[DFT (r2SCAN)] Mg2B24C (space group P-4n2): pressure coefficient of the band gap dE_g/dP = -0.6 meV/GPa, computed hydrostatic deformation potential of the gap (dE_g/dlnV) = 0.12 eV, computed direct-gap volume deformation potential aV = 0.32 eV, bulk modulus −V(∂P/∂V) = 215 GPa
[r²SCAN+rVV10] CoO8Pt3 (space group R-3m): pressure coefficient of the band gap dE_g/dP = -8.4 meV/GPa, computed hydrostatic deformation potential of the gap (dE_g/dlnV) = 0.45 eV, computed direct-gap volume deformation potential aV = 0.47 eV, d ln M/d ln V = 0.37, bulk modulus −V(∂P/∂V) = 53.7 GPa
[r²SCAN+rVV10] LaTe3Y (space group Pnma): pressure coefficient of the band gap dE_g/dP = -41.6 meV/GPa, computed hydrostatic deformation potential of the gap (dE_g/dlnV) = 2.26 eV, computed direct-gap volume deformation potential aV = 2.53 eV, bulk modulus −V(∂P/∂V) = 54.4 GPa
[r²SCAN+U] Ca5CoO6 (space group C2/m): pressure coefficient of the band gap dE_g/dP = -7.8 meV/GPa, computed hydrostatic deformation potential of the gap (dE_g/dlnV) = 0.98 eV, computed direct-gap volume deformation potential aV = 0.85 eV, d ln M/d ln V = -0.02, bulk modulus −V(∂P/∂V) = 125 GPa
[r²SCAN+rVV10] AsCaNSr2 (space group P4/mmm): pressure coefficient of the band gap dE_g/dP = -15.6 meV/GPa, computed hydrostatic deformation potential of the gap (dE_g/dlnV) = 0.90 eV, computed direct-gap volume deformation potential aV = 0.90 eV, bulk modulus −V(∂P/∂V) = 57.9 GPa
[r²SCAN+rVV10] AlTe (space group R3m): pressure coefficient of the band gap dE_g/dP = -219 meV/GPa, computed hydrostatic deformation potential of the gap (dE_g/dlnV) = 4.76 eV, computed direct-gap volume deformation potential aV = 0.31 eV, bulk modulus −V(∂P/∂V) = 21.7 GPa
[r²SCAN+U] O7W2Y2 (space group C2/m): pressure coefficient of the band gap dE_g/dP = -4.2 meV/GPa, computed hydrostatic deformation potential of the gap (dE_g/dlnV) = 0.81 eV, computed direct-gap volume deformation potential aV = 0.97 eV, d ln M/d ln V = 0.25, bulk modulus −V(∂P/∂V) = 193 GPa
[DFT (r2SCAN)] orthorhombic perovskite GaNdO3 (remark: 4f levels left out): pressure coefficient of the band gap dE_g/dP = 66.2 meV/GPa, computed hydrostatic deformation potential of the gap (dE_g/dlnV) = -12.3 eV, computed direct-gap volume deformation potential aV = -10.9 eV, bulk modulus −V(∂P/∂V) = 185 GPa [expt.: bulk modulus 177 GPa (isothermal equation of state from diffraction to 8.1 GPa)]